DFT results

formula	symmetry	case	observed	theory	remark	result
Sn2HgMgP4	I-4, No. 82	-	-	phonons at Γ and the response to a field (r²SCAN+rVV10)	-	static dielectric constant used in AMSET 13.8; ħω_po 29 meV
Fe3GeTe2	P63/mmc	-	-	r2SCAN meta-GGA	-	formation energy -0.07 eV per atom
MoTlKO4	C2/m, No. 12	(20-1) surface plane	-	r²SCAN+rVV10	-	E_vac − E_VBM 6.05 eV
Co4Ge3Sb6Te3	R-3, No. 148	temperature: 300, bands: hse06, carriers: electrons, doping: 19	-	AMSET without the carriers' screening of phonons (r²SCAN's bands fitted to HSE06's, with spin-orbit coupling)	-	μe (AMSET, 300 K) 90 cm²/(V s); second-best-axis μn at 300 K computed with AMSET 81 cm²/(V s); ratio of POP to total scattering rate for electrons in the pristine crystal at T = 300 K 90 %; Fröhlich scattering rate for electrons in the pristine material at 300 K 18.3 per ps; AMSET-calculated mobility at 300 K for an electron concentration of 10¹⁹ cm⁻³ 60 cm²/(V s); AMSET n-type conductivity at 300 K for n = 10¹⁹ cm⁻³ 96 S/cm
Ga2InTlP4	I-4, No. 82	-	-	HSE06 hybrid DFT	-	formation energy -0.29 eV per atom
Ca2TiSnSi2O10	P-1	-	-	HSE06 hybrid DFT	-	net magnetization 0.00 μB/atom
Mo2HfO8	R-3, No. 148	-	-	r²SCAN+rVV10	-	net magnetization 0.00 μB/atom
Sr3BaCs4As4O12	P1, No. 1	-	-	r2SCAN meta-GGA	-	D_calc 4.48 g/cm^3; energy relative to the most stable decomposition products 27 meV per atom; cohesive energy 4.49 eV per atom
Cs6GaSb3	P63/mmc	-	-	HSE06+D3	-	calculated VBM–CBM gap 0.29 eV
BeBaGe	P63/mmc, No. 194	-	-	DFT (PBEsol)	-	formation energy -0.30 eV per atom
Sb2Se2S	P63mc, No. 186	-	Sb2Se2S (alloy, Pnma): band gap 1.25 eV (nanostructure, optical absorption)	HSE06 hybrid DFT	-	calculated VBM–CBM gap 0.33 eV
Be3Mn	Pm-3m, No. 221	-	-	DFT (PBEsol)	-	volume 8.4 Å3/atom
Be3MgGeN4	P3m1, No. 156	-	-	r2SCAN meta-GGA	-	volume 8.4 Å3/atom
chalcopyrite CdSnP2	I-42d	-	band gap 1.17 eV	r2SCAN meta-GGA	-	calculated VBM–CBM gap 0.78 eV
CrLi3F6	R3, No. 146	-	-	harmonic phonons (r²SCAN+U, with PBEsol+U's Born charges)	-	lowest optical phonon frequency at Γ from r2SCAN+U (negative if imaginary) 159 cm-1; r2SCAN+U wavenumber of the highest optical mode at Γ excluding the non-analytical term 549 cm-1; wavenumber of the softest cell-doubling mode from r²SCAN+U (negative when imaginary) 80 cm-1; largest imaginary phonon frequency (r2SCAN+U, reported as negative, 0 if none) 0 cm-1; upper limit of the r²SCAN+U phonon spectrum 658 cm-1; ⟨ωph⟩ (r2SCAN+U) 326 cm-1
H2Xe	I4/mmm, No. 139	-	-	the Bethe-Salpeter equation (on r²SCAN's bands)	-	S1 exciton binding energy (BSE) 2.569 eV; oscillator strength of the first bright exciton along its strongest polarization direction 18.1 per nm³; first bright exciton's total oscillator strength 6.04 per nm³; energy difference ΔE between the first non-dark singlet state and the lowest singlet state 0.000 meV; energy offset ΔE of the lowest optically bright exciton from the lowest singlet state 0.000 meV
Be2Nd2O5	C2/c, No. 15	-	-	r2SCAN meta-GGA	4f moments left out	net magnetization 0.00 μB/atom
Be3CuBS5	C2221, No. 20	-	-	HSE06 hybrid DFT	-	calculated smallest direct band-gap energy Eg,dir 3.53 eV
Zn3As2Se6	I-43m, No. 217	temperature: 900, bands: hse06, carriers: electrons, doping: 19	-	strained cells' stresses (r²SCAN)	-	longitudinal elastic stiffness given to AMSET 50 GPa
KCsI2	R-3m, No. 166	-	-	r²SCAN+rVV10	-	D_calc 3.58 g/cm^3; energy relative to the most stable decomposition products 28 meV per atom; cohesive energy 2.87 eV per atom
Ga3P2Se	P-3m1, No. 164	-	-	r²SCAN+rVV10	-	bulk modulus B 50 GPa
Hf3CaC2N2	R-3m, No. 166	-	-	r2SCAN meta-GGA	-	D_calc 10.21 g/cm^3; energy relative to the most stable decomposition products 21 meV per atom; cohesive energy 7.18 eV per atom; density of states at the Fermi energy 0.09 per eV per atom
AlYLiB6	Pmma, No. 51	(012) surface plane	-	r2SCAN meta-GGA	-	specific surface energy 1.78 J m⁻²
InSe	P-6m2, No. 187	-	InSe (hexagonal layered): smallest direct gap 1.4 eV; InSe (phase not stated): band gap 1.27 eV (single crystal, n-type, long-wavelength photoresponse cut-off, photocurrent spectrum cut-off), density 5.55 g/cm³	HSE06+D3	-	calculated smallest direct band-gap energy Eg,dir 1.61 eV; calculated E_gap with SO coupling 1.58 eV; D_calc 5.24 g/cm^3; energy relative to the most stable decomposition products 42 meV per atom
Na4CdTl3	P-4m2	-	-	G0W0 from r²SCAN	-	hot-electron lifetime at 2 eV (G0W0) 8.0 fs; electron inelastic mean free path λ at 2 eV in the G0W0 approximation 6.0 nm; electron inelastic mean free path λ at 5 eV in the G0W0 approximation 1.6 nm; quasihole lifetime at 2 eV from one-shot GW 3.8 fs; hole IMFP at 2 eV (G0W0) 1.9 nm
Os4MgSc5	P4/m, No. 83	-	-	r2SCAN meta-GGA	-	D_calc 9.64 g/cm^3; energy relative to the most stable decomposition products 49 meV per atom; cohesive energy 5.76 eV per atom; density of states at the Fermi energy 0.55 per eV per atom
high-temperature hexagonal Al2BaO4	-	-	Al2BaO4 (P63): band gap 5.8 eV (approximate)	HSE06 hybrid DFT	-	calculated smallest direct band-gap energy Eg,dir 5.81 eV
CdHg5S6	C2, No. 5	(100) surface plane	-	r2SCAN meta-GGA	-	specific surface energy 0.23 J m⁻²
CuBO2	I-42d	temperature: 300	-	r²SCAN+U	-	c-axis lattice thermal conductivity at 300 K from the Boltzmann transport equation with r2SCAN+U 10.04 W/mK
TiScN2	R-3m, No. 166	-	-	phonons alone in r²SCAN, at 300 K	-	electronic mean free path ℓ at T = 300 K calculated with r²SCAN 6.8 nm
Pb3Ag10S2F4	I4/mmm, No. 139	-	-	r2SCAN meta-GGA	-	D_calc 8.90 g/cm^3; energy relative to the most stable decomposition products 23 meV per atom; density of states at the Fermi energy 0.16 per eV per atom
SnMgDy	I4/mmm, No. 139	-	-	r2SCAN meta-GGA	-	shear modulus 43 GPa; modulus of elasticity 104 GPa